First-principles data

When AlIn$_2$P$_3$ [P6$_3$22, no. 182] is calculated with SCAN, the N(E) within ~0.4 eV of E$_F$ is 0.307 states/eV per atom. When KO$_2$F$_2$ [C2/m, no. 12] is calculated with AM05 (remark: doubtful: it relaxed to a cell whose proportions differ from the given one's by over 8%), the N(E) within ~0.2 eV of E$_F$ is 0.884 states/eV per atom. When theta-aluminum oxide (under uniaxial strain of +0.8% in the [100] direction) is calculated with DD-PBE0, the computed direct band gap is 8.260 eV. Experiment gives unstrained Al2O3 (α, R-3c) a band gap of 8.8 eV (direct). We ran BLYP on Fe$_3$CoSn$_8$ [P422, no. 89] (remark: not the ground state) and found that its net magnetic moment μ is 0.5 μ_B/atom. We ran HSE06 on Na2ZnSnS4 [I-42m] and found that its formation energy is -0.9 eV per atom. We ran HSE06 on RbPdO6Br [P312] (on the lattice of CsPdO6Br) and found that its computed direct band gap is 3.206 eV. We ran r2SCAN on Li$_2$CdGeSe$_2$Te$_2$ [Fmm2, no. 42] and found that its density is 4.584 g/cm^3, its average nearest-neighbor distance ⟨d$_{NN}$⟩ is 2.516 Å, its a-axis lattice constant is 8.413 Å and its b-axis lattice constant is 8.726 Å. When Mg$_2$La$_2$Sb$_2$N [I4/mmm, no. 139] is calculated with PBEsol, the formation energy is -1.0 eV per atom. When tin monosulfide [I4/m, no. 87] is calculated with PBEsol, the a-axis lattice constant is 11.09 Å, the c is 3.727 Å, the density is 4.373 g/cm^3, the average nearest-neighbor distance ⟨d$_{NN}$⟩ is 2.572 Å and the average nearest-neighbor distance around S (CN = 4) is 2.709 Å. In the lab, SnS (herzenbergite, Pnma) shows a density of 5.197 g/cm³ (calculated from X-ray cell). When Hg$_4$C$_4$PN$_7$ [P1, no. 1] is calculated with HSE06, the computed energy gap is 3.1 eV. We ran r2SCAN+rVV10 on HfSn$_2$S$_2$Se$_4$ [P3m1, no. 156] (remark: without LO-TO splitting) and found that its maximum zone-center phonon frequency (no LO-TO splitting) is 338 cm^-1. We ran PBEsol on Cu$_2$TlAlOSe$_3$ [P1, no. 1] and found that its bulk modulus is 68 GPa. We ran TASK on ErMnIr4 [F-43m] (on the lattice of ErMnCo4) and found that its net magnetic moment μ is 1.3 μ_B/atom. When Ga$_4$NAs$_3$ [Cm, no. 8] is calculated with r2SCAN+D4, the computed energy gap is 0.0 eV. We ran r2SCAN on wolframite-type MgWO4 [P2/c] (+0.8% biaxial strain in the (001) plane) and found that its a-axis lattice constant is 4.722 Å, its b-axis lattice constant is 5.732 Å, its c is 4.897 Å, its density is 6.820 g/cm^3, its average nearest-neighbor distance ⟨d$_{NN}$⟩ is 1.873 Å and its shortest center-to-vertex distance in the Mg coordination polyhedron is 2.064 Å. In experiments on MgWO4 (P2/c), a = 4.686, b = 5.674, c = 4.927 Å (powder XRD, on the paper's own axes). In experiments on unstrained MgWO4 (P2/c), the density is 6.89 g/cm³. We ran vdW-DF-cx on Ca4CoCuAg2N2 [I4/mmm] and found that its N(E) within ~0.2 eV of E$_F$ is 0.504 states/eV per atom, its spin polarisation near the Fermi level is -21.72 % and its maximum atom-resolved spin moment is 1.107 Bohr magnetons.